Computed values

r2SCAN+U run on BiMnAlO₅ in Pbam, No. 55 finished: theoretical electronic band gap = 1.24 eV
Boltzmann equation in r2SCAN run on CsAlS₂ in C2/c, No. 15, temperature: 300 finished: r²SCAN-calculated mean κph at room temperature = 1.57 W/(m·K), lattice thermal conductivity along the least conductive direction at room temperature (BTE, r2SCAN) = 0.75 W/(m·K), κph anisotropy ratio (max/min, 300 K, r2SCAN-BTE) = 2.64, r2SCAN BTE mode-averaged phonon linewidth normalized by frequency at room temperature = 2.40 %, fractional contribution of intermode tunnelling to κph at room temperature from the phonon Boltzmann equation in r2SCAN = 12.00 %
Boltzmann equation in the hybrid HSE06 run on CaHf₆TiCo₆PtSb₇As in R3m, No. 160, temperature: 300 finished: mean relative phonon linewidth at room temperature (HSE06) = 0.5 %, fractional contribution of the wave-like channel to κph at room temperature (BTE, HSE06 force constants) = 3.08 %
r2SCAN run on ScTiO₂(BO₃) in Cc, No. 9 finished: volume per atom = 10.2 Å³/atom
r2SCAN run on Tl₃Ta₄O₁₂ in R3̄m, No. 166 finished: volume per atom = 15.6 Å³/atom
r2SCAN run on Sc2O2S in P63/mmc finished: volume per atom = 13.6 Å³/atom [experimental value: volume = 13.43 Å³/atom (diffraction)]
r2SCAN+rVV10 run on Mg₃GeSb₄(BF₄)₄F₁₈ in R3̄, No. 148 finished: total magnetic moment per atom = 0.00 Bohr magnetons per atom
r2SCAN, with independent particles run on CuNi3O7 in P-1, gap: own, wavelength: 365, period: 100, width: 30, height: 150 finished: film RI at 365 nm = 2.30, optical constant k of the film at 365 nm = 2.55
PBEsol run on TaWCr in Imma, No. 74 finished: total magnetic moment per atom = 0.00 Bohr magnetons per atom
phonons at Γ and the response to a field (r2SCAN+rVV10) run on Ag3Au3Ge10P12 in C2 finished: DC dielectric constant specified in the AMSET settings = 20.6, effective POP energy = 12 meV
r2SCAN+rVV10 run on (102) chalcopyrite silver aluminum ditelluride surface finished: E_surf = 0.48 J/m^2
AMSET without the carriers' screening of phonons (r2SCAN's bands fitted to HSE06's, with spin-orbit coupling) run on TlIn3S3 in Pnnm, temperature: 300, bands: hse06, carriers: electrons, doping: 19 finished: AMSET thermopower at n = 10¹⁹ cm⁻³ and T = 300 K = -150 μV K⁻¹, AMSET power factor at room temperature and optimal electron doping = 5.1 μW/(cm K²), n-type PF_max at room temperature (AMSET, best axis) = 6.9 μW/(cm K²), ratio of the maximum n-type power factor along the best axis to the worst-axis power factor at the same carrier concentration (AMSET, 300 K) = 1.5, peak n-type ZT at room temperature with an assumed lattice thermal conductivity = 0.11
r2SCAN run on IrO₃ (iridium(VI) oxide) in R3̄c, No. 167 finished: E_f = -0.61 eV/atom
r2SCAN run on (221) ScGe₃ surface in Pm3̄m, No. 221 finished: E_surf = 0.45 J/m^2
HSE06, intrinsic part, bands filled at 300 K run on Bi₃O₃S in R3̄, No. 148 finished: spin-Hall conductivity (SHC) at the HSE06 level = 2 ħ/e S/cm, σSH (HSE06, spin ∥ spin current) = 310 ħ/e S/cm
LDA against the same mixture relaxed again run on Cr₂SiO₅ in I4₁/amd, No. 141, compare: mixture finished: LDA energy relative to the mixture of competing phases = 46 meV/atom